DFT results

| Compound | Space group | System | Theory | Remark | Calculated bandgap energy [eV] | experiment |
|---|---|---|---|---|---|---|
| cubic KBaP | F-43m | (110) plane strained biaxially by +2.4% | rSCAN | - | 1.26 | - |
| SnO2 | Fd-3m | -1.2% uniaxial strain along [110] | DFT-r2SCAN | - | 2.58 | unstrained SnO2 (P42/mnm): band gap 3.47 eV (298 K) |
| trigonal ordered Ga0.5Al0.5Se0.875S0.125 | P3m1 | 1.5 GPa | HSE06+D3 | - | 1.68 | - |
| monoclinic C4H5F2NO2 | P21/c | - | HSE06+D3(BJ) | - | 7.27 | - |
| monoclinic LaAlTiO5 | C2/c | same cell size and shape as LaAlSiO5 | DFT-HSE06 | - | 5.28 | - |
| monoclinic HfGe2Si3N8 | Pm | - | HSE06@PBE | - | 3.98 | - |
| monoclinic ZrWSn2S8 | C2/m | - | DFT-PBEsol | - | 0.00 | - |
| tetragonal strontium orthostannate (Sr2SnO4) | P42/ncm | uniaxial strain ∥ [001]: -0.5% | PBEsol0 | - | 5.27 | unstrained Sr2SnO4 (Cmce): optical gap 4.6 eV (roughly, at an unstated temperature, by optical absorption) |
| monoclinic Co2NiCu | P21/m | uniaxial strain ∥ [100]: -3% | DFT-HSE06 | - | 0.00 | - |
| orthorhombic BiSbO2Se | Cmmm | (001) plane strained biaxially by -0.75% | GW (G₀W₀@HSE06) | - | 0.47 | - |
| orthorhombic Hg4LaZn | Pmma | - | HSE12s | - | 0.00 | - |
| trigonal RaMnSeO6 | P312 | 6 GPa | HSEsol | - | 3.23 | - |
| NbV5 | P-3m1 | - | LDA+SOC | - | 0.00 | - |
| AuBe5-type UNi5 | - | - | DFT-r2SCAN | - | 0.00 | - |
| cubic AuPF6 | Fm-3m | - | DFT-HSE06 | - | 3.34 | - |
| tetragonal Na2LiSbSe4 | I-4 | same cell size and shape as Na2LiPSe4 | DD-r2SCANH | - | 2.63 | - |
| hexagonal SrCuPb | P63/mmc | same cell size and shape as SrCuGe | HSEsol | - | 0.00 | - |
| monoclinic cadmium metaniobate (CdNb2O6) | C2/m | (001) plane strained biaxially by -2.4% | DFT-HSE06 | - | 4.88 | - |
| rhombohedral Au3AsSe3 | R3c | same cell size and shape as Ag3AsSe3 | DFT-r2SCAN | - | 1.36 | - |
| tetragonal MnCo2Fe9 | P4/mmm | - | HSE03 | doubtful: the cell isn't fully relaxed | 0.00 | - |
| W3TaS6Te2 | Imm2 | - | HSE06+D3(BJ) | - | 0.00 | - |
| tetragonal Y4RuNi3 | I4/mmm | (001) plane strained biaxially by -1.5% | DFT-HSE06 | - | 0.00 | - |
| hexagonal RbKNaAs | P63mc | - | DFT-PBEsol | - | 0.15 | - |
| Mn3GeN2 | P63/mmc | - | DFT-PBEsol | - | 0.00 | - |
| tetragonal LaCoGe | P4/nmm | ferromagnetic | DFT-r2SCAN | doubtful: it relaxed to a cell whose proportions differ from the given one's by over 8% | 0.00 | - |
| Sr2Au3AlGa4 | P-4m2 | - | DFT-PBEsol | - | 0.00 | - |
| D0a NbNi3 | - | +1.5% shear, axes [010] and [100] | DFT-HSE06 | - | 0.00 | - |
| monoclinic C8H19AlCl2N2 | P21 | - | r2SCAN+D3(BJ) | doubtful: the cell isn't fully relaxed | 4.52 | - |
| tetragonal V5Pt3 | P-4m2 | - | DFT-r2SCAN | - | 0.00 | - |
| cubic magnesium oxide (MgO) | Pm-3m | - | PBEsol+U | - | 2.64 | MgO (Fm-3m): band gap 7.8 eV (direct) |
| Mn2FeCoC4 | I-4 | -2.4% uniaxial strain along [001] | PBEsol+DMFT | - | 0.00 | - |
| rhombohedral Pb3Ge2O7 | R-3c | same cell size and shape as Pb3Si2O7 | DFT-PBEsol | - | 1.77 | - |